Calculated properties

compound; space group; system; theory; result; lab value
GeSi4C5; P3m1; on the lattice of HfSi4C5; DFT (PBE); calculated band gap 1.6 eV; -
trigonal Ti2Pt3Se10; P-3m1, trigonal; ε_biax = -1% in the (11-20) plane; PBE+D3(BJ); strain normal to the (11-20) plane 0.534 %; -
Ca3HfTiO7; I4mm; -; r2SCAN meta-GGA; calculated band gap 2.2 eV; -
cubic perovskite barium titanate; -; ε_biax = -1% in the (001) plane; rigid-ion Morse (force field); "energy relative to the unstrained cell 1.723 meV/atom; mean in-plane stress, positive in tension -2.183 GPa"; -
tetragonal Ca2AsH; P4/mmm, tetragonal; -; DFT (PBE); lowest optical phonon at the zone centre (negative if imaginary) 38.25 cm⁻¹; -
monoclinic PtNi3SiGe3; Pm, monoclinic; -; SevenNet-0 (machine-learned potential); "shear modulus (Hill average) 31.04 GPa; Young's modulus (Hill average) 86.65 GPa"; -
orthorhombic H2SeO4; P2_12_12_1, orthorhombic; +1% axial strain along [010] at fixed cross-section; DFT-LDA; mean electron mass 0.61 electron masses; -
orthorhombic Ga2AlN3; Immm, orthorhombic; -; optB88-vdW; calculated smallest direct gap 1.319 eV; Ga2AlN3 (alloy, P63mc): band gap = 4.09 eV (film, photoluminescence peak)